DFT results

| formula | symmetry | case | method | remark | result | measured |
|---|---|---|---|---|---|---|
| KV2O4(IO3)3 | Ima2, No. 46 | - | B3LYP | - | E_f -1.18 eV/atom | - |
| titanium(III) oxychloride | Pmmn, No. 59 | - | BLYP | it relaxed far from the starting structure | V/N 30.3 A^3/atom | volume = 17.06 Å³/atom (diffraction) |
| mullite-type BiMn2O5 | - | - | vdW-DF3-opt2 | - | K0 152 GPa | bulk modulus = 138 GPa (synchrotron powder XRD in diamond anvil cell) |
| BaAl4Se7 (barium aluminum selenide) | Pc, No. 7 | - | r2SCAN-L | - | calculated Eg^dir 2.79 eV | - |
| monoclinic lithium metaborate | - | - | vdW-DF-cx | - | unit-cell parameter a 5.922 angstrom; unit-cell parameter b 4.382 angstrom; c 6.386 angstrom; unit cell parameter beta 116.15 deg | a = 5.853, b = 4.346 Å (monoclinic, infinite BO2 chains, single crystal, P2_1/c setting, single-crystal XRD, on the paper's own axes) |
| rock-salt thorium monocarbide | Fm-3m, No. 225 | - | vdW-DF-cx | - | unit-cell parameter a 5.312 angstrom | a = 5.346 Å (fcc) |
| orthorhombic beryllium silicon nitride | Pna21, No. 33 | - | PBE | - | elastic stiffness c33 502 GPa; elastic stiffness c44 154 GPa; elastic stiffness c66 180 GPa | - |
| Be3Al2Si6O18 beryl | - | on the r2SCAN structure | r2SCAN with independent particles and G0W0's gap, where absorption reaches 1 per μm | by direct transitions alone, 0.90 eV above the indirect gap | calculated optical gap 9.87 eV | band gap = 8.9 eV (single crystal, 300 K, estimate from VUV reflection and luminescence excitation spectra) |
| Fe3Si | Fm-3m | - | r²SCAN | - | vL 5.73 km s⁻¹; shear wave velocity 2.60 km s⁻¹; Debye characteristic temperature 341 K | Debye temperature = 477 K |
| SbAs | R3m | - | PBE+D3 | - | E_f -0.02 eV/atom | - |
| layered perovskite lanthanum dititanate | P21, No. 4 | on the r2SCAN structure | r2SCANh | - | calculated electronic band gap 4.19 eV | band gap = 3.8 eV (monoclinic perovskite) |
| thorium sesquisulfide | Pnma, No. 62 | - | SCAN | - | E_f -2.19 eV/atom | formation enthalpy = -258.6 kcal/mol (298 K, solution calorimetry) |
| α-CoI2 | P-3m1 | on the r2SCAN+U+rVV10 structure | G0W0@r2SCAN | - | calculated Eg^dir 2.21 eV | - |
| chromium(II) sulfide | C2/c, No. 15 | - | vdW-DF3-opt2 | in its own antiferromagnetic order | magnetic moment 0.00 μB/atom | - |
| FeOCl | Pmmn | - | PBE | - | E_f -1.05 eV/atom | formation enthalpy = -411 kJ/mol (powder, 298.15 K, HCl solution calorimetry) |
| 211 MAX phase Nb2AlC | - | - | LDA | without LO-TO splitting | maximum zone-center phonon frequency (no LO-TO splitting) 663 1/cm | - |
| jamesonite (Pb4FeSb6S14) | - | - | HSE06+D3 | D3 may have made this false; near a switch in D3 | K0 45 GPa | - |
| siderite (FeCO3) | R-3c | - | vdW-DF-cx | - | E_f -1.24 eV/atom | formation enthalpy = -178.7 kcal/mol (siderite, 298 K) |
| phenacite-type lithium tungstate | - | - | BEEF-vdW | - | calculated Eg^dir 5.16 eV | - |
| cubic copper nitride | - | - | vdW-DF3-opt2 | without LO-TO splitting | maximum zone-center phonon frequency (no LO-TO splitting) 649 1/cm | Cu3N (cubic anti-ReO3, Pm-3m): highest zone-centre phonon = 629.1 cm⁻¹ (film, FTIR reflectivity and transmissivity) |
| Y211 | Pnma, No. 62 | - | r2SCAN+D3 | - | unit-cell parameter a 12.123 angstrom; unit-cell parameter b 5.644 angstrom; c 7.118 angstrom | a = 12.175, b = 5.659, c = 7.129 Å (293 K, diffraction, on the paper's own axes) |
| tetragonal thallium indium ditelluride | - | - | PBEsol | - | unit-cell parameter a 8.406 angstrom; c 7.130 angstrom | a = 8.478, c = 7.186 Å (diffraction) |
| CeCo3B2 (cerium cobalt boride) | P6/mmm, No. 191 | - | AM05 | - | magnetic moment 0.00 μB/atom | - |
| olivine lithium manganese phosphate | - | - | PBE+U | - | Mn spin magnetic moment ms 4.26 μB | ordered moment = 5.2 μB (olivine, for Mn, neutron diffraction) |
| demicheleite-(Br) (bismuth sulfobromide) | - | on the r2SCAN+rVV10 structure | QSGW with the vertex | - | calculated Eg^dir 3.16 eV | BiSBr (Pnma): smallest direct gap = 2.03 eV (film, photothermal deflection spectroscopy) |
| beta-gallium oxide | C2/m, No. 12 | - | optB88-vdW | - | E_f -2.02 eV/atom | formation enthalpy = -2.254 eV/atom (298 K) |
| C14 TiCr2 | - | - | BEEF-vdW | - | elastic stiffness c33 290 GPa; elastic stiffness c44 56.3 GPa; elastic stiffness c66 86.2 GPa | - |
| delta-TaN | Fm-3m | - | HSE06 | - | E_f -0.90 eV/atom | TaN (phase not stated): formation enthalpy = -59 kcal/mol (298 K) |
| cubic thallium(III) oxide | - | on the r2SCAN structure | HSE06 with spin-orbit coupling | - | calculated Eg^dir 0.22 eV | band gap = 1.4 eV |
| mercuric sulfate | Pmn21, No. 31 | - | BLYP | - | E_f -0.84 eV/atom | formation enthalpy = -707.4 kJ/mol (powder, standard thermochemical table) |
| cubic perovskite potassium niobate | - | - | SCAN | - | E_f -2.80 eV/atom | KNbO3 (orthorhombic perovskite, Amm2): formation enthalpy = -1336 kJ/mol (powder, 298 K, oxide melt solution calorimetry with thermochemical cycle) |
| trirutile-type nickel tantalate | - | - | LDA | - | calculated Eg^dir 1.02 eV | - |